First-principles data

Compound & Symmetry & System & Method & Remark & Result & experiment \\
\hline
15R-SiC & R3m & As substituting for C (site 2 of 5), 1 in 20 & GFN1-xTB (tight binding) & - & calculated maximum gap around the Fermi energy 0.977 eV; calculated ε(lowest unoccupied) − ε(highest occupied) 0.000 eV & undoped SiC (15R, R3m): band gap 3.0 eV (indirect) \\
GeN₂Zn & R3m & neutral zinc monovacancy, biaxially strained by -0.8% in the (0001) plane (ordered-cell indices), supercell of 28 atoms & PBE0 & - & calculated maximum gap around the Fermi energy 1.754 eV; calculated ε(lowest unoccupied) − ε(highest occupied) 1.754 eV; total magnetization of the cell 1.999 Bohr magnetons; largest atomic spin magnetic moment 0.404 Bohr magnetons & undoped GeN2Zn (Pna21): band gap 3.2 eV (powder, diffuse reflectance at room temperature) \\
In3Ga2As5 & Cm & neutral Ga-on-In antisite (site 3 of 3), 30-atom cell & PBEsol0 & - & calculated maximum gap around the Fermi energy 0.357 eV; calculated ε(lowest unoccupied) − ε(highest occupied) 0.357 eV & - \\
Al6GaBP8 & I-4m2 & - & HSE06 & - & calculated maximum gap around the Fermi energy 1.829 eV; calculated ε(lowest unoccupied) − ε(highest occupied) 1.829 eV & - \\
NbO₄Y & P2/c & neutral hydrogen interstitial, 24 atoms/cell & r2SCAN+D3(BJ) & - & calculated maximum gap around the Fermi energy 3.559 eV; calculated ε(lowest unoccupied) − ε(highest occupied) 0.183 eV & undoped NbO4Y (monoclinic fergusonite, C2/c): band gap 4.55 eV (powder, UV-vis diffuse reflectance) \\
GeS & R3m & neutral sulfur monovacancy, 32 atoms/cell & PBE0@PBE & - & calculated maximum gap around the Fermi energy 1.067 eV; calculated ε(lowest unoccupied) − ε(highest occupied) 1.067 eV & undoped GeS (Pnma): band gap 1.7 eV (approximate value) \\
GaSc5N6 & Pm & neutral Ga interstitial, 24-atom cell & r2SCAN & - & calculated maximum gap around the Fermi energy 0.576 eV; calculated ε(lowest unoccupied) − ε(highest occupied) 0.000 eV & - \\
double perovskite Ba₂NbO₆Sc & - & titanium replacing niobium, dopant: Ti, 14.3% & PBEsol & doubtful: the cells may be in different spin or electronic states, so their differences needn't come from the stated change & calculated maximum gap around the Fermi energy 2.768 eV & - \\
thortveitite-type O₇Si₂Y₂ & - & neutral yttrium self-interstitial, 33 atoms/cell & PBE & - & calculated maximum gap around the Fermi energy 3.852 eV; calculated ε(lowest unoccupied) − ε(highest occupied) 0.025 eV & - \\
ordered CdTe₀.₅Se₀.₅ & P4̄m2 & - & HSEsol & - & calculated maximum gap around the Fermi energy 1.230 eV; calculated ε(lowest unoccupied) − ε(highest occupied) 1.230 eV & - \\
ordered Ga₀.₅Al₀.₅Sb₀.₅As₀.₅ & R3m & - & r2SCAN & - & calculated maximum gap around the Fermi energy 0.801 eV; calculated ε(lowest unoccupied) − ε(highest occupied) 0.801 eV & - \\
ordered Zr₀.₅Ti₀.₅O₂ & Pc & - & PBE & - & calculated maximum gap around the Fermi energy 2.905 eV; calculated ε(lowest unoccupied) − ε(highest occupied) 2.905 eV & Zr0.5Ti0.5O2 (alloy, Pbcn): band gap 3.65 eV (diffuse reflectance at room temperature) \\